HSE06 predicts that Hf2ZrTiO8 (Cmmm) has a volume per atom of 11.9 Å^3/atom. LDA gives Al2Cu3Ge (R-3m) a volume per atom of 13.4 Å^3/atom. MACE-MPA-0 (machine-learned potential) predicts that Sn2Ge2SSe3 (R3m) (+1.5% uniaxial strain along [11-20]) (remark: doubtful: it relaxed to a cell whose proportions differ from the given one's by over 8%) has a volume per atom of 25.1 Å^3/atom. r²SCAN gives MgPb3SeTe3 (R3m) a volume per atom of 40.2 Å^3/atom. PBEsol predicts that Sr2Au (I4/mcm) has a volume per atom of 34.2 Å^3/atom. N12 predicts that CsKPtC2 (P3m1) has a volume per atom of 26.8 Å^3/atom. HSE06 gives NbMo2Ir (Ama2) a volume per atom of 15.7 Å^3/atom. r²SCAN predicts that ScCu2InO4 (P-3m1) has a volume per atom of 13.2 Å^3/atom. rVV10 gives IrSnSe4 (C2/m) (-0.8% equibiaxial strain in (100)) a volume per atom of 24.1 Å^3/atom. Experiment gives unstrained WP2 (Cmc21) a volume of 14.64 Å³/atom (diffraction). r²SCAN+SOC predicts that beta-tungsten diphosphide (-2% equibiaxial strain in (001)) has a volume per atom of 14.4 Å^3/atom. LDA predicts that LaCu3 (R-3m) has a volume per atom of 17.5 Å^3/atom. SG4 predicts that ordered Mg0.5Zn0.5Se (R-3m) has a volume per atom of 19.2 Å^3/atom. MACE-MPA-0 (machine-learned potential) gives TaZnGaGe (I-4m2) a volume per atom of 15.5 Å^3/atom. In experiments on KO3Cl (P21/m), the volume is 17.05 Å³/atom (diffraction). vdW-DF-C09 predicts that monoclinic KO3Cl (P21/m) (remark: doubtful: it relaxed to a cell whose proportions differ from the given one's by over 8%) has a volume per atom of 15.8 Å^3/atom. BEEF-vdW gives Sn3Pb3C4Ge2 (Cm) a volume per atom of 22.3 Å^3/atom. PET-OMat-S (machine-learned potential) gives TaW3Ru2 (Cmmm) a volume per atom of 15.8 Å^3/atom.